| Formula | Space group | Case | Functional | Remark | Result | observed |
|---|---|---|---|---|---|---|
| AgGaAl5 | #123 | - | r²SCAN | - | lattice constant a 3.950 Å; lattice constant c 7.825 Å | - |
| Mg2PdBi (110) | #123 | 9.3 Å thin film | LDA | - | work function 4.3 eV | - |
| Sr2TcO4 (001) | #139 | 12.8 Å thin film | r²SCAN | - | mean distance to the nearest neighbour 2.161 Å; distance between the film's outermost nuclei 10.69 Å; shortest distance between two atoms 1.925 Å | - |
| Ba2AuO2Br | #166 | - | HSE06 | - | energy of formation -2.1 eV per atom | - |
| DyTaO4 | P2/c | (010) surface, 5.4 Å film | r²SCAN | not the ground state | net moment 0.8 μB per atom | - |
| Ti3Si2 | #127 | neutral titanium vacancy (6-fold site), 30 atoms per supercell | r²SCAN+D3(BJ)-ATM | - | density of states within about 0.4 eV of the Fermi level 0.754 states/eV per atom | - |
| AuCoO2 | P63/mmc | Ni substituting for Co, 1 in 8 | PBEsol | - | net spin moment of the cell 0.966 μB; largest spin moment on one atom 0.794 μB | - |
| Mo2Se3Te | C2/m | sheet, 2 layers | HSE06+D3 | - | calculated band gap 1.5 eV | Mo2Se3Te (alloy, P63/mmc): optical gap = 1.42 eV (1 layer, photoluminescence peak) |
| RuAl2 | Fddd | Ag substituting for Ru, 1 in 8 | r²SCAN | - | calculated gap between filled and empty levels 0.000 eV | - |
| LaAu2GaSi | P4/nmm | (100) surface, 10.8 Å film | r²SCAN+D3(BJ) | - | work function 4.1 eV | - |
| InGa4Al3N8 | #6 | neutral gallium-on-indium antisite, 64-atom supercell, referenced to the pure elements | MACE-MPA-0 (machine-learned potential) | - | defect formation energy -1.6 eV | - |
| Hf2Pt3 | I4/mmm | (001) surface, 21.8 Å film | HSE06 | - | work function 5.2 eV | - |
| MgY2Au (110) | #123 | 7.8 Å thin film | r²SCAN+D3(BJ)-ATM | - | work function 3.6 eV | - |
| CdPtRh2O6 | #65 | neutral platinum-on-rhodium antisite, 30 atoms per supercell | r²SCAN | - | mean outward shift of the defect site's first shell of neighbours 0.015 Å; largest shift of a host atom 0.056 Å | - |
| silver bismuth tungstate | #12 | neutral interstitial hydrogen atom, 24 atoms per supercell | PBEsol | doubtful: the result may have an error that comes from the set-up or the analysis | largest spin moment on one atom 0.311 μB | - |
| Sc8C2TeSeS2 | #12 | - | r²SCAN | - | mean distance from Se to its 6 nearest neighbours 2.579 Å; mean distance from Te to its 6 nearest neighbours 2.751 Å | - |